Calculations on A15 Nb3Sb with PW91 yield a volume of 18.5 Å³/atom. When it is measured, the volume is 18.19 Å³/atom (diffraction). With PET-MAD-S 1.6+D3(BJ) (machine-learned potential), we obtain for cubic perovskite MgRbF3 a volume of 13.2 Å³/atom. With DFT (PBE), we obtain for Pb4SnS2Se3 (R-3m) a volume of 28.3 Å³/atom. Calculations on LiCuHf2Se5 (Cmcm) with MACE-MPA-0+D3(BJ) (machine-learned potential) yield a volume of 21.0 Å³/atom. With r2SCAN+D3(BJ), we obtain for W3MoS4Te2Se2 (Pm) a volume of 20.5 Å³/atom. Calculations on ordered Sn0.375Si0.125Ge0.5 (P-43m) with optB88-vdW yield a volume of 28.4 Å³/atom. Calculations on LaPd5 (P6/mmm) with DFT (PBEsol) yield a volume of 17.9 Å³/atom. In experiments on it, the volume is 17.97 Å³/atom (diffraction). Calculations on Bi4AsTe2Se2Br (Cm) with PBEsol+D3(BJ) yield a volume of 29.4 Å³/atom. With r2SCAN meta-GGA, we obtain for YThNi4B4C2 (Cmmm) a volume of 11.1 Å³/atom. Calculations on Hf2S (P63/mmc) with DFT (PBE) yield a volume of 19.5 Å³/atom. With MACE-MPA-0 (machine-learned potential), we obtain for Zn3S2Se (Imm2) a volume of 21.3 Å³/atom. Calculations on marcasite-type CuSe2 with DFT (PBEsol) yield a volume of 18.9 Å³/atom. Experimentally, it has a volume of 19.43 Å³/atom (diffraction). Calculations on wurtzite CdS (P63mc) with DFT (PBE) yield a volume of 26.0 Å³/atom. As measured, it has a volume of 25.12 Å³/atom (diffraction). Calculations on MnFe (P4/mmm) with MACE-MPA-0 (machine-learned potential) yield a volume of 10.8 Å³/atom. Calculations on GeSi2 (C2/m) with DFT (PBE) yield a volume of 21.5 Å³/atom. Calculations on Ta2W2CN3 (P3m1) with PET-OMat-S (machine-learned potential) yield a volume of 10.8 Å³/atom.